Calculated properties

crystal  space group  case  theory  volume per atom [Å^3/atom]  measured
Hg₂Mg₂SeTe₃  Pm  -  DFT (LDA)  31.8  -
GeO₄Sn₃  C2/m  -  DFT (LDA)  16.0  -
GeSi₇  R3m  -  MACE-MPA-0 (machine-learned potential)  20.8  -
PdPtSi  Amm2  ε_biax = +0.8% in the (001) plane  PET-MAD-S 1.6 (machine-learned potential)  14.5  -
CTa  P6₃mc  initial space group P63mc, form 2  PET-OMAD-S (machine-learned potential)  13.8  CTa (Fm-3m): volume 11.04 Å³/atom (diffraction)
CuLi₂Mn₃O₈  R3̄m  -  PET-OMat-S (machine-learned potential)  10.3  -
C₅Si₄Sn  P3m1  uniaxially strained by +3% along [11̄00]  SevenNet-l3i5 (machine-learned potential)  11.8  -
C₃NTi₄  R3̄m  ε_biax = -1% in the (0001) plane  GFN1-xTB (tight binding)  9.5  -
BiHf₂KO₆  P4/mmm  -  DFT (r2SCAN)  13.6  -
R8 Si  R-3  -  r2SCAN+rVV10  18.1  Si (Fd-3m): volume 20.02 Å³/atom (298 K, diffraction)
AsNb₂O₁₀Ta  Pm  under 2.5 GPa pressure  DFT-PBE  14.7  -
AlInPSb  Pmm2  ε_biax = -1% in the (001) plane  revPBE+D3(BJ)  26.3  -